First-principles data

GGA-PBEsol gives Nb_Zr in tetragonal ZrIr5P (No. 123) (1 in 4) a substitution energy of 0.25 eV.
GGA-PBEsol predicts that orthorhombic NbWMo4 (No. 35) has an average DOS within approximately ±0.2 eV of the Fermi level of 0.505 states/eV per atom, a modulus of rigidity (Hill average) of 118.6 GPa, a Young's modulus E in the Hill approximation of 310.1 GPa, a ν (Hill average) of 0.307, a polycrystalline longitudinal elastic wave velocity vl of 6.056 km/s and an aggregate shear-wave velocity VS of 3.193 km/s.
HSE predicts that Ge_C (site 1 of 3) in moissanite-6H (SiC) (4.17% Ge) (remark: doubtful: the cell isn't fully relaxed) has a calculated largest energy gap near the Fermi level of 1.165 eV and a calculated energy of the lowest unoccupied state relative to the highest occupied state of 1.165 eV. Measurements on undoped SiC (6H, P63mc) find a band gap of 2.86 eV (300 K).
SCAN+rVV10 predicts that a (101)-oriented film of TaRu3Ge2 (about 11 Å thick (on the ordered crystal's own axes), with Pt for the outermost Ru) has a WF of 5.17 eV.
GGA-PBEsol predicts that monoclinic ScHOSe (No. 11) has a hole eff. mass (directional harmonic avg.) of 0.614 m_0.
r2SCAN+SOC gives triclinic Ta5Cu (No. 2) an average DOS within approximately ±0.4 eV of the Fermi level of 0.844 states/eV per atom.
r²SCAN predicts that monoclinic Al2In2BN2As3 (No. 6) has an average DOS within approximately ±0.4 eV of the Fermi level of 0.130 states/eV per atom.
r²SCAN gives In_Si in tetragonal Nb4ZnSi (No. 124) (1 in 4) a substitution energy of 3.13 eV.
r²SCAN predicts that the (110) surface of ScZr4Cu (P4/mmm) (6.7 Å film) has a surface energy γ of 1.58 J m-2.
r²SCAN predicts that a (001)-oriented orthorhombic Pd4Cu5 surface (No. 71) (10.6 Å film) has an average nearest-neighbor distance of 2.546 Å, a film thickness (nucleus to nucleus) of 8.758 Å and a shortest interatomic distance of 2.473 Å.
GGA-PBEsol gives Pb_Li (site 1 of 2) in rhombohedral Li2MgMnF6 (No. 146) (1 in 8) a net spin magnetisation per cell of 19 Bohr magnetons and a largest local spin magnetic moment μ_spin of 4.321 Bohr magnetons.
GGA-PBEsol predicts that the (11-20) surface of MgTiN2 (R-3m) (4.5 Å film) has a WF of 3.92 eV.
vdW-DF-cx predicts that Ni_Ge in hexagonal-diamond Ge (1 in 48) (remark: doubtful: it includes the strain energy of another functional's geometry) has a substitution energy of 1.13 eV.
r2SCAN+rVV10 predicts that Br substituting for S (next to 3 Mo) in WMo3S4Te4 (P-6m2) (1 in 16) (remark: doubtful) has a net spin magnetisation per cell of 0.178 Bohr magnetons and a largest local spin magnetic moment μ_spin of 0.083 Bohr magnetons.
vdW-DF-C09 predicts that 1T-HfTe2 (P-3m1) has an average DOS within approximately ±0.4 eV of the Fermi level of 0.257 states/eV per atom.
HSEsol gives the (100) surface of Hf2CoGe2 (P4/mbm) (9.3 Å film) an average DOS within approximately ±0.2 eV of the Fermi level of 0.273 states/eV per atom.
HSE06+D3 gives orthorhombic Mo2SSe3 (No. 26) a calculated energy gap of 1.44 eV.
GGA-PBEsol predicts that a (11-20)-oriented rhombohedral BiGaO3 surface (No. 148) (10.3 Å film) has a CBM depth below vacuum of 3.42 eV.
PET-MAD-S 1.6 (machine-learned potential) predicts that Na2Li2Ta3NbTe8 (Cm) has a volume per atom of 24.1 Å^3/atom.
r2SCAN+rVV10 gives Sn_In (site 2 of 6) in rhombohedral In6Al2P7Sb (No. 160) (1 in 18) a calculated energy of the lowest unoccupied state relative to the highest occupied state of 0.000 eV.
r²SCAN predicts that the (11-20) surface of VO (R-3m) (6.6 Å film) has an average nearest-neighbor distance of 2.080 Å, a film thickness (nucleus to nucleus) of 6.350 Å and a shortest interatomic distance of 2.039 Å.
r²SCAN gives a (0001)-oriented rhombohedral Ta4Nb3 surface (No. 166) (6.6 Å film) an average nearest-neighbor distance of 2.671 Å, a film thickness (nucleus to nucleus) of 4.994 Å and a shortest interatomic distance of 2.497 Å.
TM gives triclinic Bi4Ta2O11 (No. 2) (remark: doubtful: it includes the strain energy of another functional's geometry) an enthalpy of formation of -2.03 eV per atom.
GGA-PBEsol predicts that neutral Vac_Li (6-fold site) in rhombohedral NaLi4NBr2 (No. 166) (32-atom cell, from the pure elements) has a formation energy of 1.32 eV.
GGA-PBEsol gives a (110) film of Pt3Cu (about 10 Å thick ({100} on the underlying cubic axes), with Pd for the outermost Pt) a WF of 5.11 eV.
rev-vdW-DF2 gives monoclinic HgO (No. 15) a volume per atom of 16.7 Å^3/atom. In the lab, HgO (Imm2) shows a volume of 16.13 Å³/atom (diffraction).
HISS predicts that tetragonal FeGa3 (No. 136) has a calculated largest energy gap near the Fermi level of 1.025 eV and a calculated energy of the lowest unoccupied state relative to the highest occupied state of 1.025 eV.
GGA-PBEsol predicts that monoclinic ScIn4GaN6 (No. 8) has a calculated largest energy gap near the Fermi level of 0.570 eV and a calculated energy of the lowest unoccupied state relative to the highest occupied state of 0.570 eV.
HSE predicts that the (10-10) surface of Pd5Ni (R32) (5.4 Å film) has a calculated energy gap of 0.00 eV.
r²SCAN gives BaSrZrMnO6 (F-43m) (remark: not the ground state) a calculated energy gap of 2.24 eV.
r2SCAN+D3(BJ) gives a two-dimensional structure of monoclinic TaW2SnS8 (No. 8) (1 layer) an enthalpy of formation of -0.73 eV per atom.
HSE predicts that the (110) surface of Ag4Cu (Pmmm) (4.5 Å film) (remark: doubtful: it includes the strain energy of another functional's geometry) has a surface energy γ of 0.83 J m-2.